DFT results

Crystal & Space group & Method & Result & lab value \\
\hline
CaUO4 & R-3m & HSE06 & theoretical min. direct gap 4.16 eV & - \\
Cs$_2$PdICl$_5$ & I4mm & HSE06 & theoretical min. direct gap 1.50 eV & - \\
α-cristobalite SiO2 & P41212 & HSE06 & theoretical min. direct gap 7.63 eV & SiO2 (P42/mnm): optical gap 8.75 eV (single crystal, 290 K, optical absorption threshold) \\
cesium metaarsenite & C2/m & HSE06 & theoretical min. direct gap 3.21 eV & - \\
RuSeS & P2$_1$3 & HSE06 & theoretical min. direct gap 1.71 eV & - \\
tetragonal palladium(II) fluoride & - & r²SCAN+rVV10 & theoretical min. direct gap 1.44 eV & - \\
CaIBr & Pnma & r²SCAN+rVV10 & theoretical min. direct gap 4.41 eV & - \\
barium thiocyanate & C2/m & r2SCAN & theoretical min. direct gap 4.12 eV & - \\
GeSbAsO$_6$ & P312 & HSE06 & theoretical min. direct gap 3.27 eV; theoretical density 5.90 g/cm^3; energy relative to the most stable decomposition products 87 meV atom⁻¹ & - \\
α-barium pentafluoroaluminate & - & HSE06 & theoretical min. direct gap 10.01 eV & - \\
KNb(BO$_3$)$_2$ & R$\bar{3}$ & HSE06 & theoretical min. direct gap 4.33 eV & - \\
Mg2Zn2Ta2O9 & P-3c1 & HSE06 & theoretical min. direct gap 4.98 eV & - \\
PbGeS$_3$ & Pnma & HSE06 & theoretical min. direct gap 1.21 eV & PbGeS3 (monoclinic, P21/c): band gap 2.57 eV \\
thallium chromium sulfide (TlCrS$_2$) & R3m & HSE06 & theoretical min. direct gap 2.00 eV & - \\
GeF$_3$ & P2$_1$/m & PBE0 & theoretical min. direct gap 6.55 eV; theoretical density 3.22 g/cm^3 & - \\
copper niobium fluoride (CuNbF$_6$) & R$\bar{3}$ & HSE06 & theoretical min. direct gap 1.95 eV & - \\